DFT results

r²SCAN+U run on orthorhombic Fe₄O₅ (#63) finished: density = 5.57 g/cm³, energy above competing phases = 85 meV/atom, states at Fermi level = 0.14 per eV per atom
r²SCAN+rVV10 run on orthorhombic NaBO₂ (#36) finished: volume = 12.5 Å³ per atom; vs expt.: NaBO2 (R-3c): volume = 11.08 Å³/atom (diffraction)
LDA run on orthorhombic YMnAsN (#59) finished: magnetisation with spins free to turn = 0.00 T, lead of the lowest order, collinear or not, over parallel spins = 162 meV per magnetic atom
r²SCAN+rVV10 run on tetragonal CaSmAlO₄ (#107) finished: shear modulus = 112 GPa, Young's modulus = 279 GPa
r2SCAN run on orthorhombic Cs₂P₃ (#69) finished: electronic permittivity by r2SCAN = 4.53
r2SCAN run on orthorhombic Mn₂Os (#63) finished: formation energy = -0.07 eV per atom
r²SCAN+rVV10 run on K2LiYBi2 (Pmc21) finished: formation energy = -0.72 eV per atom
r2SCAN run on monoclinic BaYMn₂O₆ (#12) finished: largest atomic moment = 2.97 μB, magnetisation = 0.71 T, size of the spin polarisation at Fermi level = 100 %, lead of parallel spins over the best other order = 23 meV per magnetic atom